crystal & space group & case & theory & result & lab value \\
\hline
rhombohedral CdHgSe$_{2}$ & R3m & - & Stillinger-Weber (force field) & shear modulus (Hill average) 24.60 GPa; Young's modulus (Hill average) 63.85 GPa; elastic constant C11 88.25 GPa; elastic constant C12 36.15 GPa; elastic constant C13 33.38 GPa; elastic constant C33 91.10 GPa & - \\
Mg4CuGaO6 & P2/m & - & DFT-PBEsol & shear modulus (Hill average) 83.96 GPa; Young's modulus (Hill average) 211.3 GPa; Poisson's ratio (Hill average) 0.258; longitudinal speed of sound in a polycrystal 7.397 km/s; transverse speed of sound in a polycrystal 4.222 km/s & - \\
tetragonal NbHfSr$_{2}$O$_{6}$ & P4/mmm & - & MACE-MPA-0 (machine-learned potential) & shear modulus (Hill average) 82.76 GPa; Young's modulus (Hill average) 212.2 GPa; elastic constant C11 330.7 GPa; elastic constant C12 74.92 GPa; elastic constant C13 82.30 GPa; elastic constant C33 318.2 GPa & - \\
rhombohedral MgZnSn$_{2}$O$_{6}$ & R3 & - & SevenNet-l3i5 (machine-learned potential) & shear modulus (Hill average) 56.51 GPa; Young's modulus (Hill average) 149.6 GPa; elastic constant C11 264.7 GPa; elastic constant C12 122.9 GPa; elastic constant C13 79.14 GPa; elastic constant C33 202.5 GPa & - \\
hexagonal B$_{2}$NP & P$\bar{6}$m2 & - & PBE+D3(BJ) & shear modulus (Hill average) 44.63 GPa; Young's modulus (Hill average) 115.0 GPa; elastic constant C11 445.4 GPa; elastic constant C12 231.7 GPa; elastic constant C13 -2.07 GPa; elastic constant C33 30.99 GPa & - \\
cubic Pd$_{4}$In$_{5}$Ga$_{3}$ & P$\bar{4}$3m & - & MACE-MPA-0 (machine-learned potential) & shear modulus (Hill average) 16.58 GPa; Young's modulus (Hill average) 46.15 GPa; elastic constant C11 89.61 GPa; elastic constant C12 61.53 GPa; elastic constant C44 18.54 GPa; Poisson's ratio (Hill average) 0.392 & - \\
trigonal TiSiC$_{2}$ & P3m1 & - & DFT-PBEsol & shear modulus (Hill average) 80.43 GPa; Young's modulus (Hill average) 211.8 GPa; elastic constant C11 345.4 GPa; elastic constant C12 114.5 GPa; elastic constant C13 112.7 GPa & - \\
trigonal Cd$_{5}$PbSe$_{6}$ & P$\bar{3}$m1 & - & PET-OMAD-S (machine-learned potential) & shear modulus (Hill average) 27.28 GPa; Young's modulus (Hill average) 71.35 GPa; elastic constant C11 95.83 GPa; elastic constant C12 41.07 GPa; elastic constant C13 47.43 GPa; elastic constant C33 92.97 GPa & - \\
InGa3S4 & P3m1 & - & PET-MAD-S 1.6+D3(BJ) (machine-learned potential) & shear modulus (Hill average) 21.37 GPa; Young's modulus (Hill average) 53.89 GPa; elastic constant C11 107.8 GPa; elastic constant C12 35.43 GPa; elastic constant C13 12.79 GPa; elastic constant C33 43.24 GPa & - \\
monoclinic FeNiP & Pm & - & PET-OMat-S (machine-learned potential) & shear modulus (Hill average) 78.61 GPa; Young's modulus (Hill average) 208.4 GPa; Poisson's ratio (Hill average) 0.326; longitudinal speed of sound in a polycrystal 6.457 km/s; transverse speed of sound in a polycrystal 3.281 km/s; elastic Debye temperature 491.8 K & - \\
open-framework Si (Si24) & Cmcm & - & SCC-DFTB (tight binding) & shear modulus (Hill average) 49.56 GPa; Young's modulus (Hill average) 124.5 GPa; energy relative to the diamond structure 129.0 meV/atom; Poisson's ratio (Hill average) 0.256; Vickers hardness (empirical estimate) 7.484 GPa & Si (Fd-3m): shear modulus 63.7 GPa (300 K, sqrt(C44(C11-C12)/2) from single-crystal constants), Young's modulus 169 GPa (single crystal, bulk crystal), Poisson's ratio 0.223 (isotropic aggregate from single-crystal data), microindentation hardness 1150 kgf/mm² \\
GaSb & - & - & DFT-r2SCAN & shear modulus (Hill average) 31.88 GPa; Young's modulus (Hill average) 79.45 GPa; elastic constant C11 83.50 GPa; elastic constant C12 36.41 GPa; elastic constant C44 39.06 GPa & shear modulus 34 GPa (polycrystal, 298 K), Young's modulus 76 GPa (sphalerite), C11 88.4 GPa (cubic, single crystal), C12 40.37 GPa (zincblende, single crystal, 298 K), C44 43.22 GPa (single crystal, 300 K) \\
tetragonal Cs$_{2}$InGaSe$_{4}$ & I$\bar{4}$2m & - & MACE-MPA-0 (machine-learned potential) & shear modulus (Hill average) 10.04 GPa; Young's modulus (Hill average) 25.72 GPa; elastic constant C11 31.92 GPa; elastic constant C12 12.55 GPa; elastic constant C13 4.16 GPa; elastic constant C33 78.77 GPa & - \\
trigonal InAl$_{2}$As$_{2}$Sb & P3m1 & - & PET-OMat-S (machine-learned potential) & shear modulus (Hill average) 29.60 GPa; Young's modulus (Hill average) 74.98 GPa; elastic constant C11 97.10 GPa; elastic constant C12 34.03 GPa; elastic constant C13 27.93 GPa; elastic constant C33 107.7 GPa & - \\
hexagonal BaNbO$_{3}$ & P6$_{3}$/mmc & - & SevenNet-l3i5 (machine-learned potential) & shear modulus (Hill average) 43.99 GPa; Young's modulus (Hill average) 116.7 GPa; elastic constant C11 166.2 GPa; elastic constant C12 76.57 GPa; elastic constant C13 79.86 GPa; elastic constant C33 204.2 GPa & - \\
tetragonal RuCo$_{2}$Pt$_{3}$Ni$_{2}$ & P4mm & - & MACE-MPA-0 (machine-learned potential) & shear modulus (Hill average) 102.3 GPa; Young's modulus (Hill average) 266.9 GPa; elastic constant C11 406.6 GPa; elastic constant C12 121.3 GPa; elastic constant C13 179.4 GPa; elastic constant C33 288.6 GPa & - \\
CoAs & Pnma & - & SevenNet-l3i5 (machine-learned potential) & shear modulus (Hill average) 49.67 GPa; Young's modulus (Hill average) 134.6 GPa; Poisson's ratio (Hill average) 0.355; longitudinal speed of sound in a polycrystal 5.168 km/s; transverse speed of sound in a polycrystal 2.451 km/s; elastic Debye temperature 345.3 K & Debye temperature 397 K (orthorhombic MnP-type, single crystal, calorimetric, heat capacity) \\
cubic perovskite SrHfO$_{3}$ & - & - & PET-OMAD-S (machine-learned potential) & shear modulus (Hill average) 99.22 GPa; Young's modulus (Hill average) 248.8 GPa; elastic constant C11 355.2 GPa; elastic constant C12 74.99 GPa; elastic constant C44 78.53 GPa; Poisson's ratio (Hill average) 0.254 & SrHfO3 (orthorhombic perovskite, Pnma): shear modulus 87.9 GPa (ceramic, 298 K, 91% dense, ultrasonic pulse-echo); SrHfO3 (perovskite, Pnma): Young's modulus 194 GPa \\
tetragonal HfSnSi$_{2}$O$_{8}$ & I$\bar{4}$m2 & - & MACE-MPA-0 (machine-learned potential) & shear modulus (Hill average) 90.91 GPa; Young's modulus (Hill average) 237.6 GPa; elastic constant C11 361.4 GPa; elastic constant C12 69.30 GPa; elastic constant C13 143.4 GPa; elastic constant C33 444.6 GPa & - \\
Sr2NbTiO6 & P4/mmm & - & MACE-MPA-0 (machine-learned potential) & shear modulus (Hill average) 90.19 GPa; Young's modulus (Hill average) 230.5 GPa; Poisson's ratio (Hill average) 0.278; longitudinal speed of sound in a polycrystal 7.461 km/s; transverse speed of sound in a polycrystal 4.138 km/s; elastic Debye temperature 583.8 K & - \\
trigonal In$_{2}$GaScAs$_{4}$ & P3m1 & - & MACE-MPA-0+D3(BJ) (machine-learned potential) & shear modulus (Hill average) 15.01 GPa; Young's modulus (Hill average) 41.40 GPa; elastic constant C11 79.36 GPa; elastic constant C12 46.95 GPa; elastic constant C13 37.87 GPa; elastic constant C33 113.5 GPa & - \\
monoclinic YLuTa$_{2}$O$_{8}$ & P2 & - & DFT-PBEsol & shear modulus (Hill average) 73.64 GPa; Young's modulus (Hill average) 190.4 GPa; Poisson's ratio (Hill average) 0.293; longitudinal speed of sound in a polycrystal 5.337 km/s; transverse speed of sound in a polycrystal 2.890 km/s; elastic Debye temperature 421.4 K & - \\
rutile SnO$_{2}$ & - & - & PET-MAD-S 1.6 (machine-learned potential) & shear modulus (Hill average) 98.51 GPa; Young's modulus (Hill average) 254.1 GPa; elastic constant C11 251.6 GPa; elastic constant C12 166.7 GPa; elastic constant C13 146.6 GPa; elastic constant C33 424.6 GPa & shear modulus 98 GPa (polycrystal, 293 K), Young's modulus 262 GPa (single crystal, Voigt-Reuss-Hill average of ultrasonic elastic constants), C11 262 GPa (single crystal, ultrasonic pulse superposition), C12 177.2 GPa (cassiterite (rutile structure), 298 K), C13 155.5 GPa (single crystal), C33 449.6 GPa (single crystal) \\
cubic GeTe & Fm$\bar{3}$m & - & DFT-PBEsol & shear modulus (Hill average) 46.44 GPa; Young's modulus (Hill average) 109.2 GPa; elastic constant C11 174.7 GPa; elastic constant C12 -3.02 GPa; elastic constant C44 29.14 GPa & GeTe (R3m): shear modulus 20 GPa (resonant ultrasound spectroscopy at room temperature), Young's modulus 50.9 GPa (resonant ultrasound spectroscopy at room temperature) \\
trigonal NbRu$_{2}$Co$_{3}$ & P3m1 & - & MACE-MPA-0 (machine-learned potential) & shear modulus (Hill average) 73.02 GPa; Young's modulus (Hill average) 195.8 GPa; elastic constant C11 329.8 GPa; elastic constant C12 174.3 GPa; elastic constant C13 127.5 GPa; elastic constant C33 325.6 GPa & - \\
tetragonal BaPd$_{2}$PGe & P4mm & - & PET-MAD-S 1.6 (machine-learned potential) & shear modulus (Hill average) 39.81 GPa; Young's modulus (Hill average) 100.8 GPa; elastic constant C11 145.7 GPa; elastic constant C12 44.66 GPa; elastic constant C13 51.52 GPa; elastic constant C33 82.20 GPa & - \\
hexagonal InP & P6$_{3}$/mmc & - & GFN1-xTB (tight binding) & shear modulus (Hill average) 41.12 GPa; Young's modulus (Hill average) 107.3 GPa; energy relative to the zinc blende structure 110.7 meV/atom; Poisson's ratio (Hill average) 0.304; longitudinal speed of sound in a polycrystal 4.988 km/s; transverse speed of sound in a polycrystal 2.645 km/s & InP (F-43m): shear modulus 34.3 GPa (isotropic average of measured elastic constants), Young's modulus 86 GPa, Poisson's ratio 0.36, longitudinal speed of sound 5.16 km/s, transverse speed of sound 3.08 km/s \\
trigonal InAlAsSb & P3m1 & at the lattice parameters of InAlPSb & PET-MAD-S 1.6 (machine-learned potential) & shear modulus (Hill average) 25.82 GPa; Young's modulus (Hill average) 68.50 GPa; elastic constant C11 103.5 GPa; elastic constant C12 53.01 GPa; elastic constant C13 38.25 GPa; elastic constant C33 127.4 GPa & - \\
geikielite (MgTiO$_{3}$) & - & at the lattice parameters of MgGeO$_{3}$ & DFT-PBEsol & shear modulus (Hill average) 95.85 GPa; Young's modulus (Hill average) 249.1 GPa; elastic constant C11 368.7 GPa; elastic constant C12 179.6 GPa; elastic constant C13 121.8 GPa & - \\
NbP & I41md & - & DFT-PBEsol & shear modulus (Hill average) 110.6 GPa; Young's modulus (Hill average) 280.6 GPa; elastic constant C11 347.6 GPa; elastic constant C12 173.7 GPa; elastic constant C13 130.7 GPa; elastic constant C33 278.1 GPa & C11 350 GPa (tetragonal non-centrosymmetric, single crystal, 77 K, ultrasound pulse-echo), C33 270 GPa (tetragonal non-centrosymmetric, single crystal, 77 K, ultrasound pulse-echo) \\
tetragonal Li$_{2}$PbTa$_{2}$O$_{7}$ & I4/mmm & - & MACE-MPA-0 (machine-learned potential) & shear modulus (Hill average) 69.26 GPa; Young's modulus (Hill average) 172.8 GPa; elastic constant C11 282.4 GPa; elastic constant C12 104.2 GPa; elastic constant C13 72.43 GPa; elastic constant C33 105.6 GPa & - \\
orthorhombic MgCoO$_{2}$ & Ama2 & - & MACE-MPA-0 (machine-learned potential) & shear modulus (Hill average) 38.30 GPa; Young's modulus (Hill average) 102.6 GPa & - \\